First-principles data

PBEsol predicts that Zn2Au (space group No. 139) has a lowest Γ-point phonon frequency excluding acoustic modes (imaginary reported as negative) of 115.0 cm-1.
PBEsol predicts that Bi2In2Pd3 (space group No. 12) (using the Ni3In2Bi2 cell parameters) has a density of states within about 0.2 eV of the Fermi energy of 0.381 states/eV per atom.
PBE+U gives Si2GeO6 (space group No. 5) a volume of 13 Å³ per atom.
PBE+U gives Sn3CuO4 (space group No. 99) (pressure: 3 GPa) a density of states within about 0.2 eV of the Fermi energy of 0.053 states/eV per atom, a degree of spin polarisation around EF of -42.55 % and a largest single-site spin moment (m_max) of 0.639 μ_B.
PBEsol predicts that SnGeSi4N8 (space group No. 6) has a hole effective mass mh* harmonically averaged over directions of 1.307 m_e.
r2SCAN+rVV10 predicts that InScO3 (space group P63/mmc) has an electron effective mass m* of 0.31 m_e.
PBE+D3(BJ) gives Bi2Te3 (space group No. 166) a lattice constant a of 4.380 angstrom, a unit-cell edge length c of 30.18 angstrom, a ρ_calc of 7.956 g/cm3 and a mean nearest-neighbour (NN) spacing of 3.100 angstrom. Experiment gives it a = 4.38, c = 30.36 Å (trigonal, layered) and a density of 7.8587 g/cm³.
GW (G₀W₀@PBEsol) gives TiSiC2 (space group No. 156) ((0001) biaxial strain, ε = +2%) a theoretical band gap Eg of 1.8 eV.
PET-OMat-S (machine-learned potential) predicts that SnSb2Se2Te2 (space group No. 166) (ε_biax = +1.6% in the (0001) plane, all other strains zero) has an elastic strain energy of 4.101 meV/atom and a ⟨σ∥⟩ (tension positive) of 1.328 GPa.
PET-OMAD-S (machine-learned potential) predicts that Hg3S2Se (space group No. 164) (using the Pb3S2Se cell parameters) has a lowest Γ-point phonon frequency excluding acoustic modes (imaginary reported as negative) of -154.9 cm-1.
PBE+D3(BJ) predicts that ScB7N8 (space group No. 8) (ε_[010] = +2%, uniaxial) has an elastic strain energy of 7.891 meV/atom and a longitudinal stress in uniaxial tension (+) or compression (−) of 13.37 GPa.
HSE06@PBE gives ordered Sn0.75Si0.25O2 (space group No. 65) (+3% [001] uniaxial strain, lateral dimensions fixed) a theoretical Eg (direct) of 2.296 eV.
LAK gives SnSi7C8 (space group Cm) (+1.5% shear strain between [001] and [010]) an electron effective mass m* of 0.37 m_e.
r²SCAN gives NiPdCo (space group No. 156) a density of states within about 0.2 eV of the Fermi energy of 1.057 states/eV per atom, a Fermi velocity averaged over the Fermi surface of 3.352 10⁵ m/s, a degree of spin polarisation around EF of -72.25 % and a largest single-site spin moment (m_max) of 2.075 μ_B.
LDA gives CsAsF6 (space group No. 148) a ρ_calc of 4.434 g/cm3, a mean nearest-neighbour (NN) spacing of 1.903 angstrom, a lattice constant a of 7.415 angstrom, a unit-cell edge length c of 7.594 angstrom and an average nearest-neighbor distance at the 6-coordinate As site of 1.750 angstrom. In experiments on it, a = 7.723 Å (single crystal, single-crystal X-ray diffraction).
HSE06@PBE predicts that GeSi5 (space group No. 12) has a theoretical Eg (direct) of 1.051 eV.
MACE-MPA-0 (machine-learned potential) predicts that CsCl-type CuTi (starting model isostructural with CsCl) has a ΔE relative to the CuPt-type structure of -135.8 meV/atom.
PBEsol predicts that Zn4CI4 (space group No. 139) has a density of states within about 0.2 eV of the Fermi energy of 0.300 states/eV per atom.
r²SCAN predicts that In3As2Sb (space group No. 1) ((010) biaxial strain, ε = +2.25%) has an elastic strain energy of 9.773 meV/atom and a ⟨σ∥⟩ (tension positive) of 2.237 GPa.
r²SCAN predicts that ordered Ge0.5Si0.5O2 (space group No. 65) (remark: doubtful: it includes the strain energy of another functional's geometry) has a formation energy per atom of -2.3 eV per atom.
PW91 gives NaCl-type ZrB a density of states within about 0.2 eV of the Fermi energy of 0.596 states/eV per atom and a Fermi velocity averaged over the Fermi surface of 6.343 10⁵ m/s.
rev-vdW-DF2 gives VW3S7Se (space group No. 156) a formation energy per atom of -0.9 eV per atom.
PBE+D3(BJ) predicts that ordered In0.25Ga0.75Te (space group No. 156) (ε_[1-100] = +2%, uniaxial) has a lattice constant a of 4.196 angstrom, a unit-cell edge length c of 16.69 angstrom, a ρ_calc of 5.511 g/cm3, a mean nearest-neighbour (NN) spacing of 2.632 angstrom, a shortest In–X distance (X in the first shell) of 2.616 angstrom and a longest center-to-vertex distance in the In coordination polyhedron of 2.829 angstrom.
PBE predicts that Mn2Fe5 (space group R-3m) (+1.5% uniaxial strain along [0001]) (remark: doubtful) has a volume of 10 Å³ per atom.